Simulation summary

## anatase TiO2 with 1 Be for Ti and 2 Ta for Ti in 8 formula units, lowest arrangement found, stress-free, space group P1, the ideal anatase cell's axes a ≤ b
PBEsol results
remark: not checked against measurements
unit cell parameter a: 3.774 Å
cell length b: 3.809 Å
lattice parameter c: 9.689 Å
V/Z: 34.82 Å3
max(abs(α − 90°), abs(β − 90°), abs(γ − 90°)): 1.0 °

## polar orthorhombic (Pca21) ZrO2 with In on 6.25% of the cation sites and compensating vacancies on 1.56% of the O sites, fully relaxed, single Zr30In2O63 SQS
r²SCAN+rVV10 results
remark: not checked against measurements
a lattice parameter: 5.269 Å
b-axis length: 5.069 Å
lattice constant c: 5.100 Å

## Hf0.5Zr0.5O2 (polar orthorhombic, Pca2_1) co-doped with Y on 6.25% and Gd on 6.25% of cation sites, with charge-compensating vacancies on 3.12% of the O sublattice, fully relaxed, single Hf14Zr14Y2Gd2O62 SQS
HSE06 results
remark: not checked against measurements
a lattice parameter: 5.272 Å
b-axis length: 5.088 Å
lattice constant c: 5.138 Å

## Mg/Nb co-substituted wurtzite GaN with cation-site fractions of 4.17% Mg and 2.08% Nb, fully relaxed, single Ga45Mg2NbN48 SQS
r2SCAN results
remark: not checked against measurements
a lattice parameter: 3.198 Å
lattice constant c: 5.194 Å

## polar o-HfO2 co-doped on the cation sublattice with La (6.25%) and Ta (6.25%), fully relaxed, single Hf28La2Ta2O64 SQS
LDA results
remark: not checked against measurements
a lattice parameter: 5.203 Å
b-axis length: 5.017 Å
lattice constant c: 5.033 Å

## NiRhAs in P4/nmm
r2SCAN results
unit-cell parameter a: 3.584 Å
lattice parameter c: 6.109 Å
experimental value: a = 3.55, c = 6.157 Å (powder X-ray diffraction)

## α-zirconium
RPBE results
unit-cell parameter a: 3.260 Å
lattice parameter c: 5.208 Å
experimental value: a = 3.23, c = 5.14 Å (α)

## wurtzite ZnO doped with 8.33% Ca on the cation sites, (0001) thin film under -1% biaxial strain, one quasirandom Zn44Ca4O48 supercell
r2SCAN results
remark: not checked against measurements
a lattice parameter: 3.249 Å
lattice constant c: 5.285 Å

## MgO:Be (rock salt, 2 Be_Mg in 16 f.u.), one quasi-random cell, (111) film at 0% biaxial strain, space group Cm, pseudocubic axes a ≤ b ≤ c
r²SCAN+rVV10 results
remark: not checked against measurements
unit cell parameter a: 4.163 Å
cell length b: 4.163 Å
lattice parameter c: 4.179 Å
V/Z: 18.11 Å3
max(abs(α − 90°), abs(β − 90°), abs(γ − 90°)): 0.6 °

## Mg/Ti co-substituted wurtzite AlN with cation-site fractions of 8.33% Mg and 8.33% Ti, (0001) thin film under -2% biaxial strain, one quasirandom Al40Mg4Ti4N48 supercell
PBEsol results
remark: not checked against measurements
a lattice parameter: 3.093 Å
lattice constant c: 5.058 Å

## In-doped layered hexagonal Al0.67Sc0.33N (8.33% of cation sites, layers held flat), fully relaxed, single Al28Sc16In4N48 SQS
r²SCAN+rVV10 results
remark: not checked against measurements
a lattice parameter: 3.467 Å
lattice constant c: 4.345 Å

## zb-Al0.83Sc0.17N:Ga with Ga on 50% of cation sites, fully relaxed, single Ga24Al16Sc8N48 SQS
PBEsol results
a lattice parameter: 4.515 Å

## CrB-type scandium monosilicide in Cmcm
r2SCAN results
unit-cell parameter a: 3.9916 Å
b-axis length: 9.8911 Å
lattice parameter c: 3.6634 Å
experimental value: a = 3.988, b = 9.882, c = 3.659 Å (powder, experimental cell quoted from ICSD 42946, on the paper's own axes)

## wurtzite Al0.67Sc0.33N with Mg on 12.5% of the cation sites and compensating vacancies on 4.17% of the N sites, stress-free, one quasi-random Al26Sc16Mg6N46 cell
LDA results
remark: not checked against measurements
a lattice parameter: 3.322 Å
lattice constant c: 4.783 Å

## zinc selenide
r2SCAN results
unit-cell parameter a: 5.667 Å
experimental value: a = 5.667 Å (X-ray powder diffraction)

## Ga-doped layered hexagonal Al0.67Sc0.33N (50% of cation sites, layers held flat), fully relaxed, single Ga24Sc16Al8N48 SQS
PBEsol results
a lattice parameter: 3.448 Å
lattice constant c: 4.469 Å